DFT results

cubic magnesium stannide, (1 1 1) surface plane, 7.8 Å film / GGA-PBE (remark: doubtful: it includes the strain energy of another functional's geometry) / surface energy: 0.44 J m⁻²
Li3LaCSe (space group P3m1), (11-20) surface plane, 6.1 Å film / AM05 / computed direct gap Eg,dir: 1.044 eV
CdO (space group P42/mnm), F substituting for O, 1 in 16 / GGA-PBE (remark: doubtful) / ΔE_sub: -1.49 eV
tetragonal silver iodide (space group P4/nmm), 2D sheet, 3 layers / HSE / CBM depth below vacuum: 3.61 eV
TiSiO4 (titanium orthosilicate) (space group F-43m), substitutional Sb on the Si site, 1 in 4 / GGA-PBEsol / average bond length at the dopant site (4 nearest neighbors): 1.972 Å / relative change in mean atomic volume: -2.599 %
CsRbPt3S4 (space group Fmm2) / GGA-PBEsol / density: 6.698 g/cm3 / mean nearest-neighbour (NN) spacing: 2.624 Å / lattice constant a: 6.401 Å / lattice parameter b: 10.87 Å / cell length c: 13.28 Å / average distance between Cs and its 17 nearest neighbours: 3.796 Å
Sb2SeTe2 (space group Pm) / PBE+D3(BJ) / average volume per atom: 29.8 Å³/atom; vs measured: Sb2SeTe2 (R-3m): volume = 30.32 Å³/atom (302 K, diffraction)
Ga2AlAs3 (space group P3m1), (11-20) surface plane, 6.0 Å film / r²SCAN / computed direct gap Eg,dir: 0.867 eV
BeCdSSe (space group R3m), (11-20) surface plane, 3.9 Å film / TPSS / CBM depth below vacuum: 3.24 eV
Al6SbP2As3 (space group P31m) / PBE+D3(BJ) / hole effective mass (harmonic mean over directions): 0.329 m0
chalcopyrite magnesium silicon nitride, (1 1 0) surface plane, 4.9 Å film / PBE+D3(BJ) / CBM depth below vacuum: 3.10 eV
Mg2CdHgTe4 (space group Cm) / PET-OMat-S (machine-learned potential) / Hill-averaged shear modulus GH: 11.98 GPa / aggregate Young's modulus Y (VRH): 32.29 GPa